| Compound | Space group | Case | Method | Volume [Å³ per atom] | measured |
|---|---|---|---|---|---|
| monoclinic Se1 Te7 W1 Zr3 | Pm, #6 | - | r²SCAN+rVV10 | 29.4 | - |
| tetragonal Ba2LiScO4 (barium lithium scandium oxide) | P4/mmm, #123 | - | SevenNet-0 (machine-learned potential) | 17.7 | - |
| theta-tantalum mononitride | - | - | SCAN | 10.7 | volume 10.78 Å³/atom (diffraction) |
| hexagonal IrCuAl6 intermetallic | P-6m2, #187 | at 3 GPa | PET-OMat-S (machine-learned potential) | 15.3 | - |
| rhombohedral CoNi4Si10 (cobalt nickel silicide) | R-3m, #166 | - | DFT (PBEsol) | 12.9 | - |
| Cu2CdSnTe2S2 | Fmm2 | +1% biaxial strain in the (001) plane | DFT (PBEsol) | 25.0 | - |
| tetragonal MgMnTe2 (magnesium manganese telluride) | P-4m2, #115 | - | MACE-MPA-0+D3(BJ) (machine-learned potential) | 32.2 | - |
| natrite (soda ash) | - | +3% (001) biaxial strain | DFT (r2SCAN) | 11.6 | unstrained Na2CO3 (C2/m): volume 11.56 Å³/atom (295 K, diffraction) |
| VTiCN | R3m | +1% uniaxial strain along [1-100] | PET-OMat-S (machine-learned potential) | 9.5 | - |
| monoclinic TaW5Mo2 intermetallic | Pm, #6 | -2% (010) biaxial strain | DFT (PBEsol) | 15.5 | - |
| trigonal BaSr2O3 (barium strontium oxide) | P-3m1, #164 | uniaxial [0001] strain of -1% | RPBE | 19.5 | - |
| rutile TiO2 | P42/mnm | - | PET-OMAD-S+D3(BJ) (machine-learned potential) | 10.2 | volume 10.41 Å³/atom (diffraction) |
| wurtzite indium(III) nitride | P63mc, #186 | at 3 GPa | DFT (r2SCAN) | 15.3 | InN (P63mc) at ambient pressure: volume 15.39 Å³/atom (diffraction) |
| rhombohedral Al1 N1 P1 Sb1 | R3m, #160 | - | DFT (PBEsol) | 16.4 | - |
| triclinic Cd1 Ge1 O7 Si1 Sn1 | P1, #1 | -1% (001) biaxial strain | SevenNet-0+D3(BJ) (machine-learned potential) | 12.6 | - |
| orthorhombic YNbB4 (yttrium niobium boride) | Pmmm, #47 | - | DFT (PBEsol) | 10.2 | - |